Simulation summary

We ran DFT-PBEsol on Sn2NiF6 (P-3) and found that its net spin moment is 0.22 μ_B/atom.
We ran DFT (r2SCAN) on a (112̄0) slab of CrRbF₆ (R3̄, No. 148) (d_slab = 7.5 Å) and found that its net spin moment is 0.12 μ_B/atom.
When CoPtCu12 (R-3) is calculated with HSE12s (remark: not the ground state), the net spin moment is 0.14 μ_B/atom.
When a (110) slab of Al₃Co₄Fe (P4/mmm, No. 123) (d_slab = 4.0 Å) is calculated with hybrid DFT (HSE06), the net spin moment is 1.25 μ_B/atom.
When a (112̄0) slab of CrFrSe₂ (R3m, No. 160) (d_slab = 5.8 Å) is calculated with DFT-PBEsol, the net spin moment is 0.75 μ_B/atom.
We ran DFT (r2SCAN) on a (110) slab of Pd₅MnMg₄ (P4/mmm, No. 123) (d_slab = 4.3 Å) (remark: not the ground state) and found that its net spin moment is 0.48 μ_B/atom.
We ran vdW-DF2 on a (001) slab of VK₂Br₆ (C2/m, No. 12) (d_slab = 11.8 Å) and found that its net spin moment is 0.11 μ_B/atom.
When Al₃Co₄Ta (I4/mmm, No. 139) is calculated with r²SCAN+rVV10, the net spin moment is 0.28 μ_B/atom.
When a (112̄0) slab of AlB2-type CrB₂ (d_slab = 7.4 Å) is calculated with DFT (LDA), the net spin moment is 0.14 μ_B/atom.
When a (112̄0) slab of CrLiSe₂ (R3̄m, No. 166) (d_slab = 11.0 Å) is calculated with PBEsol+U+SOC, the net spin moment is 0.75 μ_B/atom.
We ran DFT (r2SCAN) on a (0001) slab of Ni₂Fe₂Mn (R3̄m, No. 166) (d_slab = 4.0 Å) and found that its net spin moment is 2.38 μ_B/atom.
We ran DFT (r2SCAN) on Ru₃MnTa₂ (P4/mmm, No. 123) and found that its net spin moment is 0.78 μ_B/atom.
When a (112̄0) slab of AlCr₄GeC₂ (P6̄m2, No. 187) (d_slab = 7.1 Å) is calculated with DFT (r2SCAN) (remark: doubtful), the net spin moment is 0.83 μ_B/atom.
When a (100) slab of Ni₃Pt₂Fe₂ (C2/m, No. 12) (d_slab = 12.2 Å) is calculated with BEEF-vdW, the net spin moment is 1.22 μ_B/atom.
We ran DFT (r2SCAN) on the (11-20) surface of V2Mn3CoSi2 (R3m) (3.9 Å film) (remark: doubtful) and found that its net spin moment is 0.54 μ_B/atom.
We ran BEEF-vdW on a (101) slab of Ni₂Ba₃O₆ (I4/mmm, No. 139) (d_slab = 7.6 Å) and found that its net spin moment is 0.35 μ_B/atom.
When Mn2Ga5 (P4/mbm) is calculated with r²SCAN+rVV10, the net spin moment is 0.74 μ_B/atom. When Mn2Ga5 (P4/mbm) is measured, the saturation moment per atom is 0.3871 μB (magnetisation measurement).
When a (100)-oriented slab of MnYSiN (~7 Å thick, indexed on the ordered crystal's axes, outermost Mn replaced by Ni) is calculated with DFT (LDA), the net spin moment is 0.19 μ_B/atom.
We ran DFT-PBEsol on the (10-10) surface of UPdIn (P-62m) (6.2 Å film) and found that its net spin moment is 0.99 μ_B/atom.
When IrScBaO₆ (P312, No. 149) is calculated with DFT (r2SCAN), the net spin moment is 0.22 μ_B/atom.
We ran DFT-PBEsol on Au₃Mn (P6₃/mmc, No. 194) (remark: not the ground state) and found that its net spin moment is 1.08 μ_B/atom.
When a (001)-oriented slab of Ir₂O₂F₃ (~11 Å thick, indexed on the ordered crystal's axes, outermost F replaced by Br) is calculated with DFT (LDA), the net spin moment is 0.06 μ_B/atom.
We ran DFT-PBEsol on Co2TlSe2 (I4/mmm) and found that its net spin moment is 0.32 μ_B/atom.
We ran HISS on a (101̄0) slab of Zn₃NiZr₂ (P6₃/mmc, No. 194) (d_slab = 8.8 Å) and found that its net spin moment is 0.40 μ_B/atom.
When the (010) surface of Fe2Nb2O7 (C2/m) (12.1 Å film) is calculated with DFT-PBEsol, the net spin moment is 0.73 μ_B/atom.
We ran DFT-PBEsol on a (010) slab of GaFe₂Mn (Immm, No. 71) (d_slab = 10.0 Å) and found that its net spin moment is 1.58 μ_B/atom.
When a (110) slab of InFe₂Nb (Fm3̄m, No. 225) (d_slab = 4.3 Å) is calculated with HISS, the net spin moment is 1.28 μ_B/atom.
We ran hybrid DFT (HSE06) on SnFeAg₂S₄ (Pmn2₁, No. 31) (remark: not the ground state) and found that its net spin moment is 0.50 μ_B/atom.
We ran DFT-PBEsol on GdKTe₄ (P4/nbm, No. 125) and found that its net spin moment is 1.16 μ_B/atom.
When a (112̄0) slab of NiMnF₆ (R3̄, No. 148) (d_slab = 7.4 Å) is calculated with LDA+U, the net spin moment is 0.66 μ_B/atom.
We ran r²SCAN+rVV10 on a (112̄0) slab of Ag₃Co₄Ir (P3m1, No. 156) (d_slab = 5.3 Å) and found that its net spin moment is 1.06 μ_B/atom.
When a (110) slab of WNiO₄ (P2/c, No. 13) (d_slab = 10.6 Å) is calculated with DFT (r2SCAN) (remark: not the ground state), the net spin moment is 0.33 μ_B/atom.